compound  symmetry  case  experiment  functional  remark  result
Mo3S5Se  P3m1  -  -  GFN1-xTB (tight binding)  doubtful: it relaxed to a cell whose proportions differ from the given one's by over 8%  theoretical widest band gap in the vicinity of the Fermi level 0.582 eV; theoretical E_gap (HOMO-LUMO) 0.582 eV
O2 Si1  P6₃22, #182  -  O2 Si1 (hexagonal, P3121): band gap = 8.9 eV (direct)  PBEsol+SOC  -  theoretical widest band gap in the vicinity of the Fermi level 5.581 eV; theoretical E_gap (HOMO-LUMO) 5.581 eV
Al7 Ga1 N8  Fmm2, #42  neutral nitrogen monovacancy (site 2 of 5), 64-atom cell  -  DSH  -  theoretical widest band gap in the vicinity of the Fermi level 2.355 eV; theoretical E_gap (HOMO-LUMO) 2.088 eV; cell spin magnetic moment 1 Bohr magnetons; maximum local spin moment 0.080 Bohr magnetons
rhombohedral LaGaO₃  R3̄c, #167  tungsten at the lanthanum position, 1 in 6  undoped LaGaO3 (Pnma): band gap = 4.4 eV  r2SCAN+D3(BJ)-ATM  -  theoretical widest band gap in the vicinity of the Fermi level 2.065 eV; theoretical E_gap (HOMO-LUMO) 1.322 eV
Al1 Ga1 Mg3 N4  Cc, #9  neutral gallium-on-aluminum antisite defect, 36-atom cell  -  r2SCAN0  -  theoretical widest band gap in the vicinity of the Fermi level 4.304 eV; theoretical E_gap (HOMO-LUMO) 4.304 eV
Al1 Nb2 O8 Sc1  Cm, #8  neutral niobium monovacancy (5-fold site), 36-atom cell  -  MS-B86bl  -  theoretical widest band gap in the vicinity of the Fermi level 1.873 eV; theoretical E_gap (HOMO-LUMO) 0.853 eV
Hg1 S3 Zn2  R3, #146  neutral mercury monovacancy (site 2 of 2), 24-atom cell  -  DFT-HSE06  -  theoretical widest band gap in the vicinity of the Fermi level 1.879 eV; theoretical E_gap (HOMO-LUMO) 0.000 eV
Pt1 S5 Se3 Sn3  Pm, #6  tellurium at the sulfur position (site 1 of 5), 1 in 10  -  DFT (LDA)  -  theoretical widest band gap in the vicinity of the Fermi level 0.479 eV; theoretical E_gap (HOMO-LUMO) 0.479 eV